Calculated properties

Calculations on tetragonal NpOSe in P4/nmm with PBEsol yield a PBEsol gap of the bands other than f, at the valence in the Hubbard-I limit of 1.0 eV.
With HSE06, we obtain for trigonal silver thioaluminate in P3m1 a theoretical least direct gap of 2.97 eV. In the lab, AgAlS2 (I-42d) shows a band gap of 3.13 eV (single crystal, room-temperature gap).
Calculations on silicon containing 10^18.78 boron atoms per cm³ and grown at 900 °C with our DFT code (r²SCAN) yield a log10 of the holes per cm³ of 18.78, a log10 of the solubility per cm³ of 19.62 and a supersaturation of -0.256 eV.
Calculations on triclinic Be3Ga7AlI16 in P1 with r²SCAN+rVV10 yield an electron effective mass of 0.69 m_e.
With r2SCAN, we obtain for Si: silicon with 2 Si and 1 Sn added, structure 6eb761 an energy from the start of -0.69 eV.
With r2SCAN, we obtain for orthorhombic KLiO in Cmce a theoretical least direct gap of 3.25 eV.
Calculations on hexagonal Hf2PbB in P6_3/mmc with r2SCAN yield a density of 12.43 g/cm³, an energy above competing phases of -35 meV/atom, a cohesive energy of 6.00 eV/atom and a states at Fermi level of 0.25 per eV per atom.
Calculations on the (011) surface of Mg2Cu in Fddd with r2SCAN yield a work function of 3.74 eV.
With our DFT code (PBEsol), we obtain for GaAs: GaAs with 2 N and 1 H added, and 2 As and 1 Ga removed, in charge state −2, structure 17218a an energy from the start of -0.35 eV.
With r²SCAN+rVV10, we obtain for rhombohedral Na3AlBr6 in R-3 a volume of 27.0 Å³/atom.
With our DFT code (PBE), we obtain for Rh/Ru(0001), 45 °C, 100 Pa (remark: counted from water less hydrogen) an energy of adsorbed O of 0.69 eV.
With r2SCAN, we obtain for rhombohedral dirhodium trioxide in R-3c a bulk modulus of 251 GPa.
Calculations on hexagonal BaAuSi in P-6m2 with PBE yield a magnetic moment of 0.00 μB/atom.
With PBE, we obtain for NiBe in Pm-3m a density of 6.32 g/cm³, an energy above competing phases of -148 meV/atom, a cohesive energy of 4.71 eV/atom and a states at Fermi level of 0.60 per eV per atom. Measurements on it find a density of 6.25 g/cm³ (B2).
With Quantum ESPRESSO (PBE), we obtain for 20 µm of 2H-C, doped to 2e15 cm⁻³ (remark: an upper limit) a log10 of the tunnelling current at breakdown of -20 A/cm².
Calculations on monoclinic CaSi2B2O8 in P2_1/c with r2SCAN yield a magnetic moment of 0.00 μB/atom.
With HSE06, we obtain for Tl3BO3 in P63/m a theoretical band gap of 2.06 eV.
With r²SCAN+rVV10, we obtain for Cu2Te5I2 in P-3m1 a magnetic moment of 0.00 μB/atom.
Calculations on Li2PtO3 in C2/m with r2SCAN yield a shear modulus of 57 GPa and a Young's modulus of 148 GPa.
With r2SCAN, we obtain for D022 niobium trialuminide a formation energy of -0.48 eV/atom.
With PET-MAD, on structures that it relaxed and DFT didn't, we obtain for the (001) face of monoclinic Ca2SmNi2 in C2/m (remark: on (001), with the saddle 1.53 eV below the gas) a barrier to splitting gaseous N2 by a learned potential, which relaxed the structures of 0.00 eV.
Calculations on CsCl-type RhGa with r2SCAN yield a density of 10.59 g/cm³, an energy above competing phases of -59 meV/atom, a cohesive energy of 4.87 eV/atom and a states at Fermi level of 0.30 per eV per atom.
Calculations on rhombohedral NaTh3As4 in R-3m with r2SCAN yield a density of 7.59 g/cm³, a cohesive energy of 5.17 eV/atom and a states at Fermi level of 0.281 per eV per atom.
Calculations on NaTl2ScF6 in Fm-3m with r²SCAN+rVV10 yield a magnetic moment of 0.00 μB/atom.
Calculations on orthorhombic thallium trichlorostannate in Pnma with r²SCAN+rVV10 yield a theoretical least direct gap of 1.77 eV.
Calculations on tetragonal MnFeSb in P4/nmm with r2SCAN yield a density of 7.33 g/cm³, an energy above competing phases of 115 meV/atom, a cohesive energy of 3.52 eV/atom and a states at Fermi level of 0.08 per eV per atom.
With r²SCAN+D4, we obtain for orthorhombic cadmium dichloride in Pnnm a volume of 24.6 Å³/atom. In experiments on CdCl2 (R-3m), the volume is 24.94 Å³/atom (diffraction).
With TASK, we obtain for antifluorite potassium chlorostannate a theoretical excess of the least direct gap over the band gap in TASK of 0.00 eV.
With evGW0 from r²SCAN, we obtain for rhombohedral NaLiSc2O4 in R-3m a least direct gap by evGW0 of 8.02 eV.
With r²SCAN+rVV10, we obtain for 1T-GeTe2 in P-3m1 a magnetic moment of 0.00 μB/atom.
With HSE06 with PBE spin-orbit shift and PBE potential alignment, we obtain for AlGa3Sb4 strained by +0% and capped with AlIn3As3Sb, cation layer first (remark: positive if it keeps its carrier in the second material) a valence band offset of 0.364 eV and a conduction band offset of -0.722 eV.
With VASP (PBEsol), we obtain for GaAs containing 10^19.91 Be atoms/cm³, grown at 900 °C and anion richness 0.6 (0 = anion-poor, 1 = anion-rich) a log10 of the holes per cm³ of 19.91, an acceptor level of 0.0202 eV, a log10 of the compensating charge per cm³ of 15.33 and a supersaturation of -0.582 eV.